Simulation summary

| formula | symmetry | system | functional | remark | result | observed |
|---|---|---|---|---|---|---|
| CuSi2 | Fm-3m | - | OFR2 | - | density of states within about 0.2 eV of the Fermi energy 0.363 states/eV per atom; mean magnitude of the group velocity on the Fermi surface 10.64 10⁵ m/s | - |
| Ca2Al2S5 | P-3m1 | on the lattice of Ca2Al2Se5 | rev-vdW-DF2 | - | hole effective mass (harmonic mean over directions) 0.811 mₑ; elastic constant C11 61.00 GPa; elastic constant C12 15.79 GPa; elastic constant C13 -4.57 GPa; elastic constant C33 -10.69 GPa | - |
| NaCuHgSiS4 | No. 82 | - | DFT-LDA | - | volume 20.5 A^3/atom | - |
| Cu3Sn | No. 194 | - | r²SCAN | - | lattice constant a 5.543 angstrom; length of lattice vector c 4.241 angstrom; calculated density 9.104 g/cm3; average nearest-neighbor distance 2.612 angstrom; shortest center-to-vertex distance in the Cu coordination polyhedron 2.574 angstrom; longest Cu bond length in the first coordination shell 2.969 angstrom | Cu3Sn (phase not stated): density = 8.9 g/cm³ (298 K) |
| PbCd2SeTe2 | No. 156 | 2 GPa | r²SCAN+SOC | - | hole effective mass (harmonic mean over directions) 0.291 mₑ | - |
| FeB | No. 63 | +0.5% axial strain in the [010] direction | GGA-PBEsol | - | lattice constant a 2.835 angstrom; lattice parameter b 7.433 angstrom; length of lattice vector c 2.948 angstrom; calculated density 7.129 g/cm3; average nearest-neighbor distance 1.963 angstrom; shortest center-to-vertex distance in the B coordination polyhedron 1.817 angstrom | FeB (Cmcm): a = 2.951, b = 7.564, c = 2.953 Å (powder, X-ray diffraction, on the paper's own axes); unstrained FeB (Pnma): density = 6.75 g/cm³ |
| Ga2AlPAs2 | P3m1 | at 3 GPa | GGA-PBEsol | - | hole effective mass (harmonic mean over directions) 0.179 mₑ | - |
| KAu3S2 | No. 166 | - | GGA-PBEsol | - | volume 21.0 A^3/atom | - |
| filled β-cristobalite-type CsTaN2 | No. 227 | - | mBJ | - | threshold energy for strong absorption (10 per micrometer) 3.048 eV; reflectance R at λ = 589 nm 17.99 %; real part of the complex refractive index at 589 nm 2.473; imaginary refractive index (589 nm) 0.000; real part of the complex refractive index at 193 nm 1.857; imaginary refractive index (193 nm) 0.614 | - |
| CsKCa2Bi2 | P4mm | - | DD-RSH-CAM | - | theoretical Eg (direct) 1.783 eV; median optical transition energy 3.829 eV | - |
| MnFeCoNi | R3m | +4.5% biaxial strain in the (0001) plane, other dimensions held | optPBE-vdW | - | magnetic moment 0.93 μ_B/atom | unstrained MnFeCoNi (fcc, Fm-3m): saturation moment per atom = 0.19 μB (as-cast, not at 0 K) |
| Al2TiN3 | No. 65 | - | r²SCAN | - | bulk modulus 276 GPa | - |
| Ni5Pd | P4/mmm | spins ferromagnetic | HSE | - | magnetic moment 0.77 μ_B/atom | - |
| Sc4PSeS2 | No. 10 | - | r²SCAN | - | shortest center-to-vertex distance in the Se coordination polyhedron 2.729 angstrom; longest Se bond length in the first coordination shell 2.741 angstrom | - |
| Ba3SrTa2O9 | P-3m1 | - | SevenNet-l3i5 (machine-learned potential) | - | volume 16.1 A^3/atom | Ba3SrTa2O9 (P63/mmc): volume = 16.34 Å³/atom (diffraction) |
| Pb2Zn2SSe3 | No. 156 | - | HSE | - | calculated density 5.771 g/cm3; average nearest-neighbor distance 2.568 angstrom; lattice constant a 4.022 angstrom; length of lattice vector c 16.72 angstrom; average Zn-site bond length (4 nearest neighbors) 2.466 angstrom | - |
| CuC4N6 | No. 136 | - | DFT-LDA | - | magnetic moment 0.09 μ_B/atom | - |
| Hf4ZrN4 | No. 87 | - | optB88-vdW | - | density of states within about 0.2 eV of the Fermi energy 0.426 states/eV per atom | - |
| LuScCu2O2Se2 | P4mm | at 10 GPa | TASK | - | theoretical Eg 2.11 eV | - |
| V2AlC MAX phase | No. 194 | - | DFT-LDA | doubtful: the average over energy may be far from the value at the Fermi level itself, and can even change the other way | density of states within about 0.2 eV of the Fermi energy 0.553 states/eV per atom | - |
| C10H18Br2N4S2Sn | P-1 | - | r²SCAN+D3(BJ) | doubtful | hole effective mass (harmonic mean over directions) 3.795 mₑ | - |
| Ti4InSiN2 | No. 187 | - | PET-MAD-S 1.6 (machine-learned potential) | - | lowest q = 0 optical phonon frequency ν_opt (minus sign if imaginary) 83.80 cm⁻¹ | - |
| CsAgRuCl6 | No. 149 | - | CAM-B3LYP | - | magnetic moment 0.22 μ_B/atom | - |
| CrMoPAs3 | Cm | - | PET-OMat-S (machine-learned potential) | - | ΔHf -0.25 eV atom⁻¹ | - |
| LuAlO3 | No. 160 | lattice fixed to that of BiAlO3 | Hartree-Fock | - | theoretical Eg (direct) 14.41 eV | - |
| MnB4 | Pnnm | +0.75% uniaxial strain along [100] | AM05 | - | density of states within about 0.2 eV of the Fermi energy 0.212 states/eV per atom; spin polarization near the Fermi level -9.26 %; maximum local spin moment 0.535 Bohr magnetons | - |
| TlCrIO6 | C2 | spins parallel | MGGAC | - | maximum local spin moment 2.055 Bohr magnetons | - |
| Ca2CuF8 | No. 12 | - | r²SCAN | - | volume 12.9 A^3/atom | - |
| AsCl3 | R-3 | - | vdW-DF | - | volume 33.3 A^3/atom | - |
| Nb3Cu | No. 129 | - | HSE12 | - | theoretical Eg 0.00 eV | - |
| Si5C3 | No. 115 | - | HSE | - | theoretical Eg 0.00 eV | - |
| CsGeO6Cl | P312 | -0.8% uniaxial strain along [11-20] | optB88-vdW | - | me* 0.66 mₑ | - |